First-principles data

triclinic In2PO5 (space group P-1, #2) (ε_biax = -1.5% in the (001) plane, all other strains zero) was studied in PBEsol, where its conduction-band effective mass equals 0.64 m0.
In experiments on LiCl (Fm-3m), the volume is 17.00 Å³/atom (diffraction). LiCl (space group F-43m) was studied in r²SCAN+D3(BJ) (remark: doubtful), where its mean atomic volume equals 19.7 Å^3/atom.
InGaSbBi (space group R3m) (+3% biaxial strain in the (10-10) plane) was studied in PBEsol, where its unit-cell parameter c equals 23.08 Å, its calculated density equals 6.243 g/cm^3, its average nearest-neighbour interatomic distance equals 2.777 Å, its smallest first-neighbour distance of indium equals 2.872 Å, its maximum first-shell bond length around indium equals 2.882 Å and its out-of-plane strain ε⊥ for the (10-10) orientation equals -2.566 %.
Experiment gives unstrained GeBi2Te4 (R-3m) a = 4.328, c = 41.358 Å (powder XRD). Experiment gives unstrained GeBi2Te4 (hexagonal, R-3m) a density of 7.54 g/cm³ (experimental density). rhombohedral GeBi2Te4 (space group R-3m, #166) (biaxially strained by -1% in the (0001) plane) was studied in rev-vdW-DF2, where its a equals 4.315 Å, its unit-cell parameter c equals 41.90 Å, its calculated density equals 7.381 g/cm^3, its average nearest-neighbour interatomic distance equals 3.038 Å, its smallest first-neighbour distance of bismuth equals 3.066 Å and its maximum first-shell bond length around bismuth equals 3.265 Å.
Within r2SCAN, HfTi4N5 (space group I4/m) (-3% biaxial strain in the (100) plane) is found to have a unit-cell parameter c of 4.180 Å, a calculated density of 7.630 g/cm^3, an average nearest-neighbour interatomic distance of 2.074 Å, a smallest first-neighbour distance of nitrogen of 2.053 Å, a maximum first-shell bond length around nitrogen of 2.217 Å and an out-of-plane strain ε⊥ for the (100) orientation of 1.816 %.
Within PBEsol, trigonal NbTaTiN3 (space group P3m1, #156) (at 5 gigapascals) is found to have a calculated E_gap of 0.00 eV.
Experiment gives unstrained CuBr (F-43m) a volume of 23.09 Å³/atom (diffraction). Within GFN1-xTB (tight binding), gamma-copper monobromide (space group F-43m, #216) (biaxially strained by +1% in the (111) plane) is found to have a mean atomic volume of 24.7 Å^3/atom.
trigonal Bi2Cd2Te5 (space group P-3m1, #164) was studied in LDA (remark: doubtful), where its mean density of states in a window of roughly ±0.2 eV centred on EF equals 0.080 states/eV per atom.
monoclinic V2Ti2CN (space group C2/m, #12) (biaxially strained by +1% in the (001) plane) was studied in r2SCAN, where its mean density of states in a window of roughly ±0.4 eV centred on EF equals 0.615 states/eV per atom, its energy relative to the unstrained structure equals 3.318 meV atom⁻¹ and its mean biaxial stress (tension positive) equals 4.592 GPa.
hexagonal Co3Ti3Ge2Si (space group P-6, #174) was studied in r2SCAN, where its formation enthalpy equals -0.62 eV per atom.
Within SevenNet-l3i5 (machine-learned potential), monoclinic Ti4Si3Ge (space group P2/m, #10) (uniaxial strain ∥ [001]: -1.6%) (remark: doubtful) is found to have an energy relative to the unstrained structure of 0.878 meV atom⁻¹ and a uniaxial tensile stress (negative in compression) of -1.101 GPa.
Experiment gives unstrained NiO (Fm-3m) a volume of 9.08 Å³/atom (diffraction). bunsenite (nickelous oxide) (biaxially strained by +1.5% in the (001) plane) was studied in rev-vdW-DF2 (remark: not the ground state), where its mean atomic volume equals 9.1 Å^3/atom.